We ran PBEsol on AlN₂Zr (#141) and found that its lowest q = 0 optical phonon frequency ν_opt (minus sign if imaginary) is 124.4 cm⁻¹, its phonon-limited basal-plane resistivity at 300 K is 15.58 μΩ-cm, its 300 K lattice-scattering resistivity along c is 42.03 μΩ-cm, its λ is 0.470 and its electron mean free path at 300 K is 7.392 nm.
When HfMn₂Ta (#123) is calculated with PBEsol+SOC, the net magnetization is 0.1 Bohr magnetons per atom.
We ran PBEsol on Mn₅Si (#65) (remark: without LO-TO splitting) and found that its maximum zone-center phonon frequency (no LO-TO splitting) is 389 cm⁻¹.
We ran r2SCAN on InS₂Ta (#187) (-1.2% strain applied along the [0001] axis) and found that its strain averaged over the two transverse directions is 0.044 %.
When CPSb₂Zr₄ (#164) is calculated with OFR2, the density of states N(E) averaged over approximately E_F ± 0.2 eV is 0.553 states/eV per atom.
When AlAs₃GaIn₂P (#8) is calculated with r2SCAN, the mean atomic volume is 25 A^3/atom.
When MoPt4 (I4/m) (-1% biaxial strain in the (001) plane) is calculated with PET-OMat-S (machine-learned potential), the mean atomic volume is 15 A^3/atom.
We ran r2SCAN+SOC on MoW₃ (#71) ((010) in-plane biaxial strain of +2%) and found that its mean atomic volume is 16 A^3/atom.
We ran r2SCAN on CoPrSi (#129) (remark: 4f moments left out) and found that its density of states N(E) averaged over approximately E_F ± 0.2 eV is 0.489 states/eV per atom, its spin polarization near E_F is 13.39 % and its largest local spin magnetic moment μ_spin is 0.590 μB.
When BN₃Sc₂ (#12) is calculated with PET-OMAD-S (machine-learned potential), the formation enthalpy is -1.2 eV per atom.
When TlPSSe2 (Immm) (on the lattice of CsPSSe2) is calculated with PBEsol (remark: without LO-TO splitting), the maximum zone-center phonon frequency (no LO-TO splitting) is 501 cm⁻¹.
As measured, unstrained Ba3Lu4O9 (R3) has a volume of 16.24 Å³/atom (diffraction). When Ba₃Lu₄O₉ (#155) ((0001) in-plane biaxial strain of +1%) is calculated with SevenNet-0 (machine-learned potential), the mean atomic volume is 17 A^3/atom.
We ran vdW-DF3-opt1 on GeSSc₂ (#166) and found that its mean atomic volume is 19 A^3/atom.
When Br₂ClInSr (#11) is calculated with r2SCAN, the total (electronic + ionic) dielectric constant is 10.
When SnHfSi2O8 (P2/m) (on the lattice of SnGeSi2O8) is calculated with HSE06, the calculated bandgap is 4.0 eV.
We ran LDA on Pb₄S₃Se₂Sr (#71) and found that its formation enthalpy is -0.9 eV per atom.
When VCu3 (Pm-3m) is calculated with PBEsol, the mean atomic volume is 12 A^3/atom.
When FrLuTe₂ (#194) is calculated with PET-MAD-S 1.6+D3(BJ) (machine-learned potential), the elastic tensor component C44 is 17.14 GPa, the VRH Poisson's ratio is 0.245, the longitudinal sound velocity v_l (polycrystalline) is 2.748 km s⁻¹, the polycrystalline shear wave velocity is 1.598 km s⁻¹ and the Θ_D (elastic) is 157.1 K.
We ran PBEsol on As₂GdLi₃ (#164) and found that its net magnetization is 1.2 Bohr magnetons per atom.
We ran r2SCAN on BrCd₂ClF₄Rb₂ (#107) and found that its maximum zone-centre phonon frequency ω_max of the modelled cell is 425.7 cm⁻¹ and its energy relative to the composition-weighted average of RbCdF₂Cl and RbCdF₂Br in their P4mm forms is 2.852 meV atom⁻¹.
We ran PET-MAD-S 1.6+D3(BJ) (machine-learned potential) on Be2PN3 (Cmc21) (remark: without LO-TO splitting) and found that its maximum zone-center phonon frequency (no LO-TO splitting) is 1040 cm⁻¹.
We ran r2SCAN+SOC on Rh₂TiV₃ (#99) and found that its mean atomic volume is 14 A^3/atom.
When Be₂Br₆CsK (#8) ((100) in-plane biaxial strain of -1.5%) is calculated with r2SCAN, the lowest q = 0 optical phonon frequency ν_opt (minus sign if imaginary) is 15.79 cm⁻¹, the orientationally averaged electronic relative permittivity ε_r,∞ is 2.791 and the isotropically averaged refractive index n(λ → ∞) is 1.671.
When Cu₅Sr (#216) (lattice parameters set to SrAu₅ values) is calculated with PBEsol, the lowest q = 0 optical phonon frequency ν_opt (minus sign if imaginary) is -62.42 cm⁻¹.
Experiment gives Sb2V (I4/mcm) a volume of 20.18 Å³/atom (293 K, diffraction). We ran MS-B86bl on Sb₂V (#140) and found that its mean atomic volume is 20 A^3/atom.
When Al₃Ga₅N₈ (#156) is calculated with GW (G0W0@r2SCAN), the calculated lowest direct band-gap energy E_dir is 4.032 eV.
We ran GFN1-xTB (tight binding) on CdPd₇ (#225) (+1.2% strain applied along the [110] axis) and found that its strain energy is 0.315 meV atom⁻¹ and its uniaxial normal stress (compression negative) is 0.569 GPa.
When Ge₃S₆Se₂Si (#1) is calculated with r2SCAN+D3(BJ), the average distance d_avg from Ge to the 4 nearest atoms is 2.260 Å.
When CaCl₄Tl₂ (#12) is calculated with HSE06, the calculated bandgap is 4.5 eV.
We ran mBEEF on Ti2ZrNi (P4/mmm) and found that its density of states N(E) averaged over approximately E_F ± 0.2 eV is 0.934 states/eV per atom and its avg. Fermi velocity v_F is 2.863 10⁵ m/s.
We ran HSE06 on AgBr₆Na₂Y (#146) and found that its mean atomic volume is 33 A^3/atom.
We ran HSE06 on Cu₂InO₂ScTe₂ (#99) and found that its formation enthalpy is -1.2 eV per atom.